Simulation summary

Compound; Symmetry; System; Functional; Remark; Result; experimental value
Mg5ZnSe3Te3; P3m1; biaxially strained by -1.5% in the (11-20) plane; BLYP; -; mean electron effective mass 0.17 m_e; -
TaMoNiAl9; R3; -; r²SCAN; -; volume 15.0 Å³/atom; -
AgCdPS4; I-4; using the NaCdPS4 cell parameters; r²SCAN; doubtful; hole mass (harmonic mean over directions) 1.108 m_e; -
ZrRuCo4; F-43m; biaxially strained by -1% in the (001) plane; GGA-PBEsol; -; "density of states within about 0.2 eV of the Fermi level 1.121 states/eV per atom; spin polarisation near the Fermi level -55.46 %; largest spin moment on one atom 1.431 μB; energy relative to the unstrained cell 2.732 meV/atom; mean in-plane stress, positive in tension -3.399 GPa"; -
ordered SnSe0.5Te0.5; -; ultrathin sheet, +2.4% in-plane biaxial strain; LDA; -; theoretical band gap 0.36 eV; -
Sb2STe2; Cm; -; PBE0@PBE; -; theoretical smallest direct gap 1.355 eV; -
zincblende MgTe; -; -; r²SCAN; -; hole mass (harmonic mean over directions) 0.460 m_e; -
ZrPtSi3; P2/m; using the ZrNiSi3 cell parameters; r²SCAN; -; "mean distance to the nearest neighbour 2.329 Å; mean distance from the Pt site to its 5 nearest neighbours 2.291 Å"; -
Ti6C5S; C2/m; -; OFR2; -; density of states within about 0.4 eV of the Fermi level 0.304 states/eV per atom; -
urea (CH4N2O); P-421m; at 4 GPa; rVV10; -; volume 7.8 Å³/atom; CH4N2O (P-421m) at ambient pressure: volume = 9.11 Å³/atom (293 K, diffraction)
RbKNaAuF6; F-43m; -; r²SCAN; -; formation energy -2.24 eV/atom; -
LaInHgS3; Cmcm; -; r²SCAN; -; volume 28.4 Å³/atom; -
MnRh5Ag2; I4/mmm; on the lattice of MnRh5Cu2; PBEsol+DMFT; -; "largest lasting moment of a d shell in the paramagnet 2.367 μB; largest instantaneous moment of a d shell 2.941 μB"; -
AuGe4; Ccce; -; r²SCAN; -; volume 19.1 Å³/atom; -
Sb2S3; P21/m; -; r²SCAN+D4; -; volume 25.3 Å³/atom; Sb2S3 (Pnma): volume = 24.41 Å³/atom (diffraction)
BaCdH4F8; F222; -; HSE; -; theoretical smallest direct gap 7.889 eV; -
HfZr2TiTe8; P2/m; under an applied pressure of 4 GPa; rVV10; -; volume 27.7 Å³/atom; -
InGa7Se5S3; P3m1; -; rev-vdW-DF2; -; formation energy -0.60 eV/atom; -
Hf2Sn3S10; P-3m1; -; MS-B86bl; -; hole mass (harmonic mean over directions) 1.061 m_e; -
CuCr5Se8; F-43m; -; LAK; -; net magnetic moment 1.07 μB/atom; -
Ir2AgZn5; I4/mmm; +1% uniaxial strain along [100], other dimensions held; GGA-PBEsol; -; "density of states within about 0.2 eV of the Fermi level 0.389 states/eV per atom; energy relative to the unstrained cell 1.084 meV/atom; uniaxial stress, positive in tension 2.696 GPa"; -
YCuF6; R-3m; -; GGA-PBEsol; -; volume 10.9 Å³/atom; -
Cu2AlInO4; R-3m; using the Cu2InGaO4 cell parameters; r²SCAN; -; bulk modulus 134 GPa; -
UO2Br; Cmcm; +0.8% uniaxial strain along [100]; rVV10; -; net magnetic moment 0.25 μB/atom; -